SCAN+rVV10 predicts that VPd3 (space group Pm-3m) (remark: not the ground state) has a mean density of states in a window of roughly ±0.2 eV centred on EF of 1.164 states/eV per atom, an avg. Fermi velocity vF of 2.423 10⁵ m/s, a spin polarization near the Fermi level of 81.99 % and a largest on-site spin moment of 1.606 μB.
GGA-PBEsol predicts that tetragonal Al₂AuLiS₄ (space group I-4, tetragonal) has a V/N of 19.9 Å³/atom.
PBEsol+SOC predicts that V3Ni (space group Pm-3n) has a mean density of states in a window of roughly ±0.2 eV centred on EF of 1.498 states/eV per atom.
r2SCAN+rVV10 predicts that trigonal CoO₂Se₂Sr₂Zn (space group P3m1, trigonal) (ε_[11-20] = -1%, uniaxial) (remark: not the ground state) has a largest on-site spin moment of 2.329 μB, an elastic strain energy of 0.538 meV per atom and a uniaxial tensile stress (negative in compression) of -0.858 GPa.
HSE predicts that tetragonal Pd₃W (space group I4/mmm, tetragonal) (under 5 GPa pressure) has a theoretical bandgap of 0.00 eV.
GGA-PBEsol gives rhombohedral Te₈Tl₃Y₃Zr (space group R-3m, rhombohedral) a compression modulus of 31 GPa.
HSEsol gives hexagonal CaGaZn (space group P6₃/mmc, hexagonal) a theoretical bandgap of 0.00 eV.
SevenNet-l3i5 (machine-learned potential) gives tetragonal Al₄MoNb₇ (space group I4/mmm, tetragonal) (remark: doubtful: it relaxed to a cell whose proportions differ from the given one's by over 8%) a wavenumber of the lowest-lying optical phonon at the Brillouin zone centre (negative if imaginary) of -31.24 1/cm.
PET-OMAD-S (machine-learned potential) predicts that rhombohedral GaH₆Y (space group R-3m, rhombohedral) (+2% isotropic strain within the (0001) plane) has an elastic strain energy of 3.292 meV per atom and a mean in-plane stress (negative in compression) of 3.190 GPa.
HSE06+D3(BJ) gives TiTe2 (space group P63mc) a wavenumber of the lowest-lying optical phonon at the Brillouin zone centre (negative if imaginary) of 32.19 1/cm.
EV93 gives monoclinic AlB₃Ga₂N₂P₄ (space group Cm, monoclinic) a theoretical bandgap of 0.48 eV.
GGA-PBEsol predicts that GaAl2BN4 (space group I-42m) (-3% biaxial strain in the (001) plane) has a wavenumber of the lowest-lying optical phonon at the Brillouin zone centre (negative if imaginary) of 259.4 1/cm, a one-third of the trace of the high-frequency dielectric tensor of 5.156, an orientation-averaged phonon thermal conductivity at 300 K of 96.86 W/(m K), a κL (⊥ c, 300 K) of 103.1 W/(m K), a κph ∥ c at 300 K of 84.36 W/(m K) and a κl,avg (300 K, no isotope scattering) of 102.3 W/(m K).
GGA-PBEsol predicts that BaHBrCl (space group Pm) has a compression modulus of 30 GPa.
AM05 gives antiperovskite Sr3PbO (space group Pm-3m) (+1% biaxial strain in the (110) plane) a V/N of 27.5 Å³/atom. In the lab, unstrained Sr3PbO (Pm-3m) shows a volume of 27.32 Å³/atom (diffraction).
DFT-LDA predicts that MgSnBi2 (space group I-42d) has a V/N of 36.0 Å³/atom.
DFT-LDA gives Co4Ga3Ge (space group P4/mmm) (+1% uniaxial strain along [110]) a net magnetization of 0.15 Bohr magnetons per atom.
r²SCAN gives hexagonal CuO₂Sn (space group P6₃/mmc, hexagonal) a mean density of states in a window of roughly ±0.2 eV centred on EF of 0.464 states/eV per atom and a spin polarization near the Fermi level of -58.13 %.
HSE predicts that monoclinic Br₄Cs₂InTl (space group P2/m, monoclinic) has a theoretical direct gap Eg,dir of 3.633 eV.
r²SCAN predicts that cubic Ba₃Cl₃P (space group Pm-3m, cubic) has a directionally averaged hole effective mass (harmonic mean) of 0.404 m_e, a shear modulus (VRH average) of 17.90 GPa, an isotropic Young's modulus in the Voigt–Reuss–Hill (VRH) scheme of 45.12 GPa, an elastic stiffness coefficient c11 of 75.13 GPa and an elastic stiffness coefficient c12 of 9.49 GPa.
SG4 gives orthorhombic MoNiRuW (space group Pmm2, orthorhombic) a V/N of 13.7 Å³/atom.
GGA-PBEsol predicts that rhombohedral CuMo₃RhTi₃ (space group R3, rhombohedral) has a bulk resistivity at room temperature of 103.8 μΩ cm.
PBEsol+D3(BJ) gives K3RbMg4Bi4 (space group I4mm) (remark: doubtful: it includes the strain energy of another functional's geometry) a RbMgBi–KMgBi mixing energy (P4/nmm endmembers as reference) of 1.849 meV per atom.
GGA-PBEsol gives rhombohedral BiF₆K₂Rb (space group R3, rhombohedral) (+3% biaxial (11-20) strain at constant perpendicular cell length) (remark: without LO-TO splitting) a highest phonon wavenumber at q = 0 (without LO–TO splitting) of 405 1/cm.
HSE predicts that trigonal Na₆OS₂ (space group P-3m1, trigonal) has a compression modulus of 35 GPa.